Computed values

Sr2ScNbO6 in No. 87, +1.5% uniaxial strain along [100]; WC; average volume per atom 13.1 Å^3/atom
SrSnSe2Te in No. 160; rVV10; average volume per atom 31.0 Å^3/atom
YScInN3 in No. 107, +2% biaxial strain in the (100) plane; PET-OMAD-S (machine-learned potential); average volume per atom 13.1 Å^3/atom
CuAu-ordered Ga2PAs in No. 115, -1.6% biaxial strain in the (001) plane; GGA-PBE; average volume per atom 21.8 Å^3/atom
B4NPSb2 in No. 160, at 1 GPa; r²SCAN; average volume per atom 13.5 Å^3/atom
24R-SiC, -1.5% biaxial strain in the (0001) plane; GGA-PBEsol; average volume per atom 10.1 Å^3/atom; vs experiment: unstrained SiC (24-layer polytype, R3m): volume = 10.37 Å³/atom (diffraction)
ZrTiO4 in No. 11, +1.5% biaxial strain in the (100) plane; SevenNet-l3i5 (machine-learned potential); average volume per atom 11.6 Å^3/atom
PdPtSbP in No. 156; GGA-PBEsol; average volume per atom 18.1 Å^3/atom
Cs2AgSbCl6 double perovskite; GGA-PBEsol; average volume per atom 29.5 Å^3/atom; vs experiment: volume = 30.32 Å³/atom (213 K, diffraction)
In2PAs in No. 160, +2% uniaxial strain along [11-20]; GFN1-xTB (tight binding); average volume per atom 27.4 Å^3/atom
LaB6 in Pm-3m, -0.75% uniaxial strain along [001]; GGA-PBEsol; average volume per atom 10.0 Å^3/atom; vs experiment: unstrained LaB6 (Pm-3m): volume = 10.26 Å³/atom (diffraction)
LiAg7O4 in No. 12; GGA-PBEsol; average volume per atom 16.5 Å^3/atom
GaAlSb2 in No. 156, at 20 GPa; PBE+D3; average volume per atom 23.5 Å^3/atom
Bi4PO4Cl in No. 12; GGA-PBE; average volume per atom 19.5 Å^3/atom
Ga2TeS in R-3m, -1% biaxial strain in the (10-10) plane; GGA-PBEsol; average volume per atom 20.6 Å^3/atom
Sn2S3Se in No. 26, +2.4% uniaxial strain along [010]; PBE+D3(BJ); average volume per atom 23.7 Å^3/atom